First-principles data

At the PET-MAD-S 1.6 (machine-learned potential) level, wurtsalt N2ZnZr (P3m1, No. 156) ((0001) in-plane biaxial strain of +1.5%) shows a V/N of 12.5 Å3/atom.
At the r2SCAN+D3(BJ)-ATM+SOC level, zeta′-Au5Sn (uniaxial strain ∥ [0001]: +0.75%) shows a V/N of 18.1 Å3/atom. Experiment gives unstrained Au5Sn (R32) a volume of 17.88 Å³/atom (diffraction).
According to DFT (r2SCAN), cubic AlAu2 (Fm-3m, No. 225) has a V/N of 18.4 Å3/atom.
At the vdW-DF2 level, rhombohedral S3SeTl3V (R3m, No. 160) shows a V/N of 31.4 Å3/atom.
According to mBEEF, YFe2GeSi (I4mm) (-0.75% biaxial strain in the (001) plane) (remark: doubtful: it relaxed to a cell whose proportions differ from the given one's by over 8%) has a V/N of 15.8 Å3/atom.
At the hybrid DFT (HSE06) level, Zr6SnSi (Pm-3) shows a V/N of 21.1 Å3/atom.
At the hybrid DFT (HSE06) level, orthorhombic CuRuY (Imma, No. 74) ((001) in-plane biaxial strain of -2%) shows a V/N of 16.8 Å3/atom.
At the SCAN level, antiperovskite Sr3SnO (Pm-3m) (+0.8% uniaxial strain along [001]) shows a V/N of 27.3 Å3/atom.
According to PET-OMAD-S (machine-learned potential), double perovskite GeLa2MgO6 (uniaxial strain ∥ [11-20]: +1%) has a V/N of 11.9 Å3/atom.
According to DFT (PBEsol), monoclinic Au2Ga2Se3Te (C2, No. 5) has a V/N of 25.1 Å3/atom.
According to PET-OMAD-S (machine-learned potential), tetragonal Cu4Lu4O4SSe3 (P4mm, No. 99) (remark: doubtful: it relaxed to a cell whose proportions differ from the given one's by over 8%) has a V/N of 15.1 Å3/atom.
At the optPBE-vdW level, trigonal Cd2O3Sr (P-3m1, No. 164) shows a V/N of 14.9 Å3/atom.